DFT results

[GGA-PBE] (100) orthorhombic AlGa2P3 surface in Cmc21, orthorhombic, film 5.8 angstroms in thickness: E_surf = 0.69 J m⁻²
[PET-OMat-S (machine-learned potential)] GaAl2PAs2 in P3m1: cell volume per atom = 22.7 Å3/atom
[HSE] (110) orthorhombic LiBiI4 surface in Imma, orthorhombic, film 9.4 angstroms in thickness (remark: doubtful: differences from other cells or methods may come from unequal k-meshes, smearings or other settings): computed energy band gap = 2.68 eV
[LDA] (110) tetragonal CoNiSi4 surface in I41/amd, tetragonal, film 5.7 angstroms in thickness: work function φ = 5.05 eV
[LDA] MoAl12 in Im-3, neutral H interstitial, 26-atom cell: density of electronic states g(E) within roughly 0.4 eV on either side of the Fermi level = 0.300 states/eV per atom
[GGA-PBE] monoclinic Hf2TiVSi8 in Cm, monoclinic: density of electronic states g(E) within roughly 0.4 eV on either side of the Fermi level = 0.395 states/eV per atom
[PET-MAD-S 1.6 (machine-learned potential)] TaNb2W3C5 in Cm: incompressibility = 273 GPa
[GGA-PBEsol] Ga3AlN4 in P-43m, neutral Al-on-Ga antisite, 32-atom cell, from the pure elements: formation energy = -1.74 eV
[GGA-PBEsol] K2PtC2, (11-20)-oriented slab, thickness: approx. 10 Å, indexing: ordered cell, substitution: Rb for outermost K: average distance from each atom to its closest neighbor = 2.045 Å, out-of-plane distance between the outermost atoms = 8.024 Å, shortest interatomic distance between a substituted site and the remainder of the film = 2.834 Å
[MACE-MPA-0 (machine-learned potential)] PbSi2Ge3 in Imm2, (010) surface, 6.1 Å film: E_surf = 0.82 J m⁻²
[PET-MAD-S 1.6 (machine-learned potential)] hexagonal NbWS4 in P-6m2, hexagonal, neutral V_Nb, 24-atom supercell, referenced to the pure elements (remark: doubtful: it includes the strain energy of another functional's geometry): formation energy = 5.90 eV
[MACE-MPA-0 (machine-learned potential)] (10-10) hexagonal LuS surface in P63/mmc, hexagonal, film 9.4 angstroms in thickness: E_surf = 0.84 J m⁻²
[r²SCAN] cubic Tl3NbSe4 in I-43m, cubic, Mo_Nb, 1/4 substitution: total spin magnetic moment of the cell = 1 μB, maximum local spin moment = 0.827 μB
[HSEsol] (11-20) rhombohedral ordered GaP0.4As0.6 surface in R3m, rhombohedral, film 7.9 angstroms in thickness: computed direct gap E_g,dir = 2.207 eV; vs observed: bulk GaP0.4As0.6 (alloy, F-43m): band gap = 1.91 eV (300 K)
[optB86b-vdW] hexagonal GaSe in P-6m2, hexagonal: computed direct gap E_g,dir = 0.696 eV; vs observed: smallest direct gap = 2.02 eV (2H epsilon layered hexagonal, 300 K, optical absorption)
[r²SCAN] ThMnSe3 in Cmcm (remark: not the ground state): E_form = -1.59 eV/atom
[r²SCAN] monoclinic ScAlIn2N4 in P2/m, monoclinic, Cd_In (site 2 of 2), biaxially strained by -1% in the ordered crystal's own (001) plane, 1 out of 8: substitutional energy = 2.02 eV
[PBE+D3(BJ)] monoclinic BiSbSeTe2 in Pm, monoclinic, two-dimensional crystal, 2L (remark: doubtful): valence band maximum below the vacuum level = 5.41 eV
[PET-OMat-S (machine-learned potential)] zinc blende ZnS, neutral V_S, 32-atom cell, S-rich growth conditions: formation energy = 3.69 eV
[PBE0] rhombohedral SnGeSTe in R3m, rhombohedral, Al_Sn, 1/7 substitution (remark: doubtful): computed max. energy gap near E_F = 1.143 eV
[GGA-PBE] InGa2N3 in P3m1, neutral N vacancy (site 3 of 6), 36-atom cell, from the pure elements: formation energy = 2.52 eV
[HSE] (10-10) w-BN surface, film 13.2 angstroms in thickness: electron affinity = 2.04 eV; vs observed: BN (cubic, F-43m): electron affinity = -0.3 eV
[r²SCAN] InSb3Te6, neutral Te-on-Sb antisite (site 1 of 3) in a sheet, 20-atom cell: computed max. energy gap near E_F = 0.419 eV, computed highest occupied to lowest unoccupied eigenvalue gap = 0.000 eV
[GGA-PBE] YNi5 in P6/mmm: total magnetic moment per atom = 0.24 μ_B/atom